Formula; Space group; System; Method; Remark; Result; measured
1T-PtTe₂; -; -; vdW-DF-cx; -; volume 25.2 Å³/atom; volume = 24.43 Å³/atom (diffraction)
MoCo2B4; Immm; -3% biaxial strain in the (010) plane; GGA-PBEsol; -; "lattice constant a 2.916 Å; lattice constant b 3.102 Å; lattice constant c 11.99 Å; density 7.869 g/cm³; mean distance to the nearest neighbour 1.876 Å; shortest distance from B to its first shell of neighbours 1.731 Å"; MoCo2B4 (Immm): a = 3.013, b = 3.072, c = 12.524 Å (single crystal, 293 K, single-crystal X-ray diffraction, on the paper's own axes)
SnSi3O8; P3; +3% biaxial strain in the (0001) plane, other dimensions held; GGA-PBEsol; -; theoretical band gap 3.30 eV; -
ordered Mg₀.₅Cd₀.₅S; R-3m; (0001) biaxial strain, ε = +0.75%; GGA-PBE; -; mean electron effective mass 0.29 m_e; -
full-Heusler Ni₂MnSn; -; (111) biaxial strain, ε = -1.6%; GGA-PBEsol; -; volume 13.0 Å³/atom; unstrained Ni2MnSn (Fm-3m): volume = 13.85 Å³/atom (diffraction)
In4 S2 Se1 Te1; P3m1; -; SevenNet-l3i5+D3(BJ) (machine-learned potential); -; lowest optical phonon at the zone centre (negative if imaginary) 16.16 cm⁻¹; -
Ag2 Cu1 Sn1; Fm-3m; -; revTPSS; -; "density of states within about 0.2 eV of the Fermi level 0.218 states/eV per atom; mean Fermi velocity 11.97 10⁵ m/s"; -
Mo1 Se1 Te1; P6₃mc; -; rev-vdW-DF2; -; "density 7.298 g/cm³; mean distance to the nearest neighbour 2.612 Å"; -
Co1 Rh1; P-3m1; [11-20] axis strained uniaxially by -0.5%; GGA-PBE; -; volume 12.8 Å³/atom; -
VNbCN; P3m1; -1.5% biaxial strain in the (11-20) plane; PET-OMat-S (machine-learned potential); -; volume 9.8 Å³/atom; -
Ba1 O6 Sr1 Zr2; Pmm2; (001) biaxial strain, ε = -0.75%; r²SCAN; -; "energy relative to the unstrained cell 1.835 meV/atom; mean in-plane stress, positive in tension -2.691 GPa"; -
TiO2; P42/mnm; on the lattice of SnO2; GGA-PBEsol; -; theoretical smallest direct gap 1.518 eV; unstrained TiO2 (rutile, P42/mnm): smallest direct gap = 3.2 eV
VSe2; -; sheet, on the lattice of MoSe2; GGA-PBE; -; ionization energy 5.51 eV; -
Al4 Cd1 O8 Zn1; F-43m; -; r²SCAN; -; formation energy -2.83 eV/atom; -
Al2 La1 N3; P-3m1; -; GGA-PBEsol; -; "density 5.869 g/cm³; mean distance to the nearest neighbour 2.168 Å; lattice constant a 3.125 Å; lattice constant c 7.861 Å; mean distance from the Al site to its 6 nearest neighbours 2.120 Å"; -
InBSb2; R3m; -; PET-MAD-S 1.6 (machine-learned potential); -; lowest optical phonon at the zone centre (negative if imaginary) 50.85 cm⁻¹; -
KLiSe; P4/nmm; -; PET-OMat-S (machine-learned potential); -; volume 24.9 Å³/atom; volume = 24.62 Å³/atom (diffraction)
Sn6ZnS7; I-4m2; on the lattice of Cd6ZnS7; LDA; -; theoretical band gap 0.00 eV; -
Al1 Ca2 Fe1 O5; Ima2; -; r²SCAN; -; largest spin moment on one atom 4.000 μB; -
Ca2 Mo1 O6 Zn1; I4/m; -; GGA-PBEsol; -; "lowest optical phonon at the zone centre (negative if imaginary) -138.5 cm⁻¹; mean electronic relative permittivity 5.577; long-wavelength refractive index (mean over directions) 2.362; birefringence (extraordinary less ordinary index) -0.013"; -
Ba1 Cu1 F1 S1; P4/nmm; -; WC; -; lowest optical phonon at the zone centre (negative if imaginary) 75.16 cm⁻¹; -
ordered AuIn₀.₅Al₁.₅; Fmm2; -; GGA-PBEsol; -; density of states within about 0.2 eV of the Fermi level 0.354 states/eV per atom; -
wurtzite GaP; -; -; GGA-PBEsol; -; mean electron effective mass 0.17 m_e; GaP (F-43m): electron mass = 0.25 m_e (n-type, cyclotron mass, B along [100], pulsed-field cyclotron resonance)
H4 Li4 V1; I4/m; -; r²SCAN; not the ground state; net magnetic moment 0.33 μB/atom; -